DFT results

Task: estimate the r2SCAN result for monoclinic RbNH2SO3 (space group Cm).
Answer: crystallographic density D_x 2.55 g cm⁻³, ΔE vs. competing phases 110 meV atom⁻¹ and cohesive energy (E_coh) 3.91 eV per atom

Task: estimate the r2SCAN result for cubic NaErMg2 (space group Fm-3m).
Answer: crystallographic density D_x 3.68 g cm⁻³ and density of states at the Fermi level 0.84 per eV per atom

Task: estimate the r2SCAN result for tetragonal ReBe12 (space group I4/mmm).
Answer: volume 8 A^3/atom

Q: What does r2SCAN give for trigonal Si3P2 (space group P3m1)?
A: The largest principal effective mass of holes is 1.38 mₑ, the vertical energy spacing from the valence band edge to the next band below is 0.06 eV, the minimum energy separation to the next conduction band for states near the CBM is 0.05 eV, the smallest separation ΔE_min to the next band for near-edge hole states is 0.00 eV, the energy of the lowest opposite-spin conduction state above the conduction band minimum is 0.00 eV and the abs(E_v↑ − E_v↓) is 0.00 eV.

Q: What does HSE06 give for Li3SiB3O8 (space group P2)?
A: The theoretical bandgap is 8.4 eV.

Q: What does r²SCAN+rVV10 give for orthorhombic Sr2PtAgP2 (space group Pmma)?
A: The solar-weighted absorptance of a planar surface is 56 %, the plasmonic figure of merit −ε′/ε″ at 633 nm is 0.00 and the reflectivity at 633 nm is 44 %.

Q: What does HSE06 give for Cs2NaAuO2 (space group Ibam)?
A: The theoretical bandgap is 1.6 eV.

Task: estimate the HSE06 with spin-orbit coupling result for monoclinic AgHgGaTe3 (space group Cm).
Answer: fraction of the CBM spin texture along a single axis (HSE06) 92 %, spin splitting at the bottom of the conduction band with the HSE06 hybrid functional 15 meV, E_g (HSE06+SOC) 0.33 eV, uniaxial share of the spin texture around the valence band maximum, calculated with HSE06 81 %, VBM spin splitting (HSE06) 26 meV and Rashba parameter at the conduction band minimum (HSE06) 1.22 eV Å

Q: What does r²SCAN+D4 give for tetragonal hydrogen peroxide (space group P41212)?
A: The potential well depth ΔE of the polar state is 0.0 meV atom⁻¹ and the polarisation switching energy barrier E_b is 0.0 meV atom⁻¹.

Q: What does r2SCAN give for rhombohedral AuAlO2 (space group R-3m)?
A: The average hole effective mass (r2SCAN) is 0.54 mₑ, the electron density-of-states effective mass is 0.72 mₑ, the effective electron mass m_n* in the direction of lowest mass is 0.28 mₑ, the electron effective mass in the heaviest direction is 1.20 mₑ, the vertical energy gap from the conduction band edge to the next band up is 4.35 eV and the hole density-of-states effective mass is 2.73 mₑ.

Q: What does r²SCAN+rVV10 give for rhombohedral In3Sb2Te3 (space group R-3m)?
A: The crystallographic density D_x is 6.89 g cm⁻³, the ΔE vs. competing phases is 197 meV atom⁻¹, the cohesive energy (E_coh) is 2.76 eV per atom and the density of states at the Fermi level is 0.51 per eV per atom.

Task: estimate the LDA result for vulcanite (CuTe) (space group Pmmn).
Answer: formation energy per atom 0.0 eV per atom
Measurements on it find a formation enthalpy of -23.5 kJ/mol (give or take 0.016, at 298 K, from the electromotive force of cells).

Task: estimate the PBEsol result for trigonal RaAcPtAu3 (space group P3m1).
Answer: logarithmically averaged phonon energy ħω_log 4.8 meV, λ_L (clean limit) 62 nm, clean-limit coherence length 5450 nm and λ⟨ω²⟩ 19 meV²

Q: What does r²SCAN+D4 give for trigonal CuGe2ICl2 (space group P-3m1)?
A: The crystallographic density D_x is 4.05 g cm⁻³ and the ΔE vs. competing phases is 51 meV atom⁻¹.

Q: What does PET-OMAD, anharmonic (SCPH), at 300 K (on a structure that the potential relaxed and DFT didn't) give for LiCdSb (space group P63mc) (temperature: 300)?
A: The MLIP-based SCPH volume V at room temperature is 23.79 A^3/atom.

Task: estimate the r2SCAN result for cubic Ca3Rh4Sn4 (space group I-43m).
Answer: formation energy per atom -0.7 eV per atom

Q: What does r2SCAN give for orthorhombic CsTl(NO3)2 (space group Pmm2)?
A: The optical dielectric constant is 2.75, the frequency of the lowest Γ-point optical mode is -43 cm^-1 and the highest optical phonon frequency for q → 0 including the nonanalytic term is 1443 cm^-1.

Q: What does r²SCAN+rVV10 give for monoclinic Ag2HgSiSe4 (space group Pc)?
A: The formation energy per atom is -0.3 eV per atom.

Q: What does r2SCAN give for orthorhombic Ca2HgBiAs (space group Cmc21)?
A: The volume is 28 A^3/atom.

Q: What does r²SCAN+rVV10 give for LiTi2TaS6 (space group P-3m1)?
A: The formation energy per atom is -1.5 eV per atom.

Task: estimate the r²SCAN+rVV10 result for pyrochlore tungstic oxide.
Answer: net magnetic moment μ 0.0 μB/atom

Q: What does r2SCAN give for rhombohedral technetium trifluoride (space group R-3c)?
A: The theoretical bandgap is 0.0 eV.

Q: What does r2SCAN give for trigonal Li2PtP (space group P3m1)?
A: The electrical resistivity due to phonon scattering at room temperature along the least resistive direction is 13.56 μΩ cm, the maximum-to-minimum directional resistivity ratio is 31.18, the ρ_ph(77 K) from Ziman's formula with r2SCAN is 3.38 μΩ cm, the temperature coefficient of the phonon-limited resistivity at room temperature in r2SCAN is 0.369 % per K, the electron transport lifetime τ_tr at room temperature (Drude model, r2SCAN) is 7.1 fs and the Drude plasma frequency calculated with r2SCAN is 5.86 eV.

Task: estimate the r²SCAN+rVV10, averaged at 300 K result for rhombohedral ordered In0.75Al0.25Se (space group R3m).
Answer: mean hole effective mass m_h* 0.37 mₑ